Task: estimate the DFT (PBEsol) result for orthorhombic BaSrTi₂O₆ [Amm2, no. 38] (+1% (001) biaxial strain) (remark: without LO-TO splitting).
Answer: top zone-centre optical mode 688 cm^-1

Task: estimate the rev-vdW-DF2 result for rhombohedral Ge₂BiSbTe₅ [R3m, no. 160] (under 6 GPa pressure).
Answer: calculated E_g 0.00 eV

Q: What does GW (G0W0@LDA) give for cubic KNaSe [F4̄3m, no. 216] (fixed RbNaSe cell)?
A: The calculated E_g is 3.05 eV.

Task: estimate the PBE+D3(BJ) result for monoclinic Mo₄S₅Se₃ [Pm, no. 6] (-1.6% (001) biaxial strain).
Answer: length of lattice vector a 5.439 Å, cell parameter along the b axis 3.145 Å, cell length c 12.48 Å, calculated density 6.075 g/cm3, mean nearest-neighbour (NN) spacing 2.420 Å and distance from sulfur to the closest atom in its first coordination shell 2.384 Å

Task: estimate the PBE+D3(BJ) result for NbMoSSe3 [P3m1].
Answer: length of lattice vector a 3.311 Å, cell length c 12.45 Å, calculated density 6.432 g/cm3, mean nearest-neighbour (NN) spacing 2.518 Å, distance from selenium to the closest atom in its first coordination shell 2.543 Å and d_max from Se to its first coordination shell 2.573 Å

Q: What does PBE+D3(BJ) give for AsVS2Se2 [P3m1]?
A: The ΔH_f is -0.33 eV per atom.

Q: What does DFT (PBEsol) give for cubic Pb₂ZrSnO₆ [Fm3̄m, no. 225]?
A: The V/N is 13.9 Å³/atom.

Q: What does PBE+U give for rhombohedral EuTl₃Si₇ [R3̄c, no. 167]?
A: The V/N is 27.2 Å³/atom.

Q: What does DFT (PBEsol) give for tetragonal LiSrGaP₂ [I4̄m2, no. 119] (+1% uniaxial strain parallel to [110])?
A: The strain energy is 0.456 meV atom⁻¹ and the uniaxial stress (tension positive) is 0.797 GPa.

Task: estimate the DFT-LDA result for InAl2P3 [P3m1] (-1% uniaxial strain along [1-100]).
Answer: calculated minimum vertical band gap 1.933 eV

Task: estimate the PET-OMat-S (machine-learned potential) result for monoclinic In₃Al₂P₃As₂ [Cm, no. 8] (+0.75% (001) biaxial strain).
Answer: strain energy 0.944 meV atom⁻¹ and average in-plane stress (σ_xx + σ_yy)/2 (tensile > 0) 0.797 GPa

Experiment gives GaAs (F-43m) a volume of 22.59 Å³/atom (diffraction).
Q: What does DFT (PBE) give for rhombohedral GaAs [R3̄m, no. 166]?
A: The V/N is 24.7 Å³/atom.

Task: estimate the DFT (PBE) result for tetragonal La₂ScAlO₆ [P4/mmm, no. 123].
Answer: calculated density 6.004 g/cm3, mean nearest-neighbour (NN) spacing 2.089 Å, length of lattice vector a 3.974 Å, cell length c 7.807 Å and average distance from the Sc site to its 6 nearest neighbors 2.017 Å

Q: What does DFT-LDA give for rhombohedral SrZr₃O₆ [R32, no. 155]?
A: The calculated E_g is 0.00 eV.

Task: estimate the DFT (PBE) result for Mn5Ir7B3 [P2/m].
Answer: length of lattice vector a 11.22 Å, cell parameter along the b axis 2.856 Å, cell length c 11.85 Å and interaxial angle β in the conventional cell 90.10 degrees

Q: What does DFT (PBEsol) give for cubic Cs₂AgBiBr₆ (biaxially strained by -2.4% in the (001) plane, cell otherwise fixed)?
A: The strain energy is 9.208 meV atom⁻¹ and the average in-plane stress (σ_xx + σ_yy)/2 (tensile > 0) is -1.868 GPa.

Task: estimate the rev-vdW-DF2 result for tetragonal ZnCu₂O₃ [P4/nmm, no. 129].
Answer: ΔH_f -0.75 eV per atom

Task: estimate the DFT (PBE) result for InGa2AlO6 [R3] (remark: without LO-TO splitting).
Answer: top zone-centre optical mode 645 cm^-1

Q: What does DFT (PBEsol) give for a nanosheet of NbMoTe₄?
A: The mean nearest-neighbour (NN) spacing is 2.727 Å, the thickness t measured between outermost atomic centres is 3.826 Å, the length of lattice vector a is 3.531 Å, the cell parameter along the b axis is 6.098 Å and the average distance from the Nb site to its 6 nearest neighbors is 2.775 Å.

Task: estimate the DFT (PBEsol) result for a nanosheet of W₂SSe₃.
Answer: calculated E_g 1.69 eV

Task: estimate the PBE0@PBE result for rhombohedral In₂PBr [R3m, no. 160].
Answer: calculated E_g 2.32 eV

Task: estimate the rVV10 result for FeBr3 [R-3] (+2.4% biaxial strain in the (0001) plane, other dimensions held) (remark: without LO-TO splitting).
Answer: top zone-centre optical mode 183 cm^-1

Measurements on CdSe (P63mc) find a volume of 28.05 Å³/atom (diffraction).
Q: What does PBEsol+D3(BJ) give for wurtzite CdSe?
A: The V/N is 27.2 Å³/atom.

Q: What does SevenNet-l3i5 (machine-learned potential) give for monoclinic Si₈C₅Ge₃ [Pm, no. 6]?
A: The V/N is 13.9 Å³/atom.

Q: What does HSE06 hybrid DFT give for In3ScO6 [R3]?
A: The calculated E_g is 3.46 eV.

Task: estimate the DFT (PBEsol) result for La2AgGe3Si3 [Amm2].
Answer: electronic DOS in a window of about ±0.2 eV centered on the Fermi energy 0.269 states/eV per atom

Q: What does r2SCAN meta-GGA give for cubic perovskite KNiF₃ (remark: doubtful)?
A: The V/N is 12.4 Å³/atom.

Q: What does DFT (PBEsol) give for tetragonal SrCaAsBr [P4/mmm, no. 123]?
A: The V/N is 28.4 Å³/atom.

Task: estimate the HSE06@PBE result for monoclinic Cd₃ZnS₄ [Pm, no. 6] (-1% (001) biaxial strain).
Answer: calculated E_g 2.18 eV

In experiments on Al2Cu (I4/mcm) at ambient pressure, the volume is 14.96 Å³/atom (diffraction).
Task: estimate the DFT (PBEsol) result for Al2Cu [I4/mmm] (at 9 GPa).
Answer: V/N 13.3 Å³/atom

Q: What does DFT (PBEsol) give for a sheet of CdF2?
A: The CBM depth below vacuum is 4.90 eV.

Q: What does AM05 give for In2Ga3AlN6 [P3m1]?
A: The calculated minimum vertical band gap is 0.798 eV.